DFT results

AlNi6Pd [P4/mmm], biaxially strained by -0.8% in the (001) plane by EAM (force field) -> volume 12.0 Å³/atom
CoTi [P-6m2] by r2SCAN+rVV10 -> volume 13.2 Å³/atom
In2CO [P-6m2] by MACE-MPA-0 (machine-learned potential) -> volume 15.7 Å³/atom
Sn2Cu3Ag3 [R3m] by DFT-PBE -> volume 17.3 Å³/atom
Ta4RuCo [P4/mmm] by SevenNet-0 (machine-learned potential) -> volume 18.4 Å³/atom
cubic perovskite HfSrO3 by AM05 -> volume 13.8 Å³/atom
SnSi4Ge5 [Cm], +2.4% uniaxial strain along [001] by PET-OMAD-S (machine-learned potential) -> volume 22.8 Å³/atom
Be5Sc [P6/mmm], -1.5% biaxial strain in the (0001) plane by DFT-r2SCAN -> volume 10.2 Å³/atom
ordered Sn0.4Ge0.6 [Cm] by GFN1-xTB (tight binding) -> volume 27.3 Å³/atom
GeSiCSn [R3m] by r2SCAN+rVV10 -> volume 17.4 Å³/atom
MnNi [R-3m] by revTPSS (remark: doubtful) -> volume 10.3 Å³/atom; vs lab value: MnNi (P4/mmm): volume 11.89 Å³/atom (diffraction)
Al2Se2Te [R3m] by PBE+D3(BJ) -> volume 22.7 Å³/atom
GaAl4P5 [R3m] by PET-OMat-S (machine-learned potential) -> volume 20.9 Å³/atom
CoRuSi4 [R-3m], P = 3 GPa by DFT-r2SCAN -> volume 13.5 Å³/atom
VInTe4 [P21/m], spin polarization neglected by DFT (LDA) -> volume 26.6 Å³/atom
InS [P63/mmc] by DFT-PBEsol -> volume 21.7 Å³/atom; vs lab value: InS (Pnnm): volume 23.29 Å³/atom (diffraction)
zinc blende Si0.5Ge0.5 by DFT-PBE -> volume 22.1 Å³/atom
ordered Ge0.25Si0.75O2 [C2/m], biaxially strained by +2% in the (010) plane by PET-MAD-S 1.6 (machine-learned potential) -> volume 8.4 Å³/atom
TiZr4HfN6 [Cm] by DFT-PBE -> volume 11.7 Å³/atom
PdCo3Ge4 [Pm] by PET-OMat-S (machine-learned potential) -> volume 14.1 Å³/atom
ordered Sn0.25Ge0.25Si0.5O2 [P1], biaxially strained by +0.5% in the (001) plane by DFT (LDA) -> volume 13.8 Å³/atom
In6Se7 [P21/m] by DFT-PBEsol -> volume 25.3 Å³/atom; vs lab value: In6Se7 (P21): volume 25.55 Å³/atom (diffraction)
ordered Sn0.375Ge0.0625Si0.5625 [R3m], -1% [11-20] uniaxial strain by PET-MAD-S 1.6 (machine-learned potential) -> volume 25.4 Å³/atom
NbLi2SbO6 [R3] by MACE-MPA-0 (machine-learned potential) -> volume 11.8 Å³/atom
GeSSe [P3m1] by PBE+D3(BJ) -> volume 20.8 Å³/atom
AlGa2PSb2 [P3m1], biaxially strained by +2.25% in the (0001) plane by PET-MAD-S 1.6 (machine-learned potential) -> volume 27.1 Å³/atom
Al3B5Si [Amm2] by PET-MAD-S 1.6 (machine-learned potential) -> volume 9.7 Å³/atom
YLaS3 [P3m1], -0.5% [11-20] uniaxial strain by DFT-PBEsol -> volume 24.0 Å³/atom
ordered AlP0.5As0.5 [Pm], +0.8% [010] uniaxial strain by PET-OMat-S+D3(BJ) (machine-learned potential) -> volume 21.5 Å³/atom
SnSi11 [Cm], at 4 GPa by DFT-r2SCAN -> volume 21.9 Å³/atom
Hg2MgN2 [P-3m1] by PW91 -> volume 14.5 Å³/atom
Al8Cu3Co [C2], biaxially strained by +0.5% in the (001) plane by PET-MAD-S 1.6 (machine-learned potential) -> volume 14.2 Å³/atom